Calculated properties

HSE06 hybrid DFT run on Mn₂CrS₃ [C2/c, #15] finished: V/N = 17.4 Å3/atom
r2SCAN+rVV10 run on SnCF₈ [Pc, #7] finished: V/N = 13.4 Å3/atom
r2SCAN meta-GGA run on SrGaS₃ [C2, #5] finished: V/N = 24.1 Å3/atom
r2SCAN+U run on LiMoO₂ [Fd3̄m, #227] finished: V/N = 10.2 Å3/atom
r2SCAN+rVV10 run on ErH₂(BH₄) [P3̄, #147] finished: V/N = 8.2 Å3/atom
r2SCANh run on AgSbO3 [F-43m] finished: V/N = 13.5 Å3/atom; vs measured: AgSbO3 (Fd-3m): volume = 13.44 Å³/atom (298 K, diffraction)
r2SCAN+U run on Fe₁₁O₁₆ [P4̄m2, #115] finished: V/N = 11.1 Å3/atom
DFT-LDA run on Th₃SeS₂ [P3̄m1, #164] finished: V/N = 23.1 Å3/atom
r2SCAN+rVV10 run on MgRu₂Se₅ [Pca2₁, #29] finished: V/N = 19.0 Å3/atom
r2SCAN meta-GGA run on LiCr₄GaC₂ [Pmma, #51] finished: V/N = 11.6 Å3/atom
r2SCAN meta-GGA run on InThMo₂N₅ [P2₁/m, #11] finished: V/N = 15.4 Å3/atom
r2SCAN+rVV10 run on Y₂ZrGeTe₆ [Pmn2₁, #31] finished: V/N = 28.5 Å3/atom
OFR2 run on MnFeCo₂ [Pmm2, #25] finished: V/N = 10.5 Å3/atom
r2SCAN+rVV10 run on CrIr₂O₇ [Immm, #71] finished: V/N = 11.2 Å3/atom
r2SCAN+rVV10 run on FeRuP₃ [C2/m, #12] finished: V/N = 13.8 Å3/atom
r2SCAN+rVV10 run on ScIrS₃ [R3̄m, #166] finished: V/N = 19.3 Å3/atom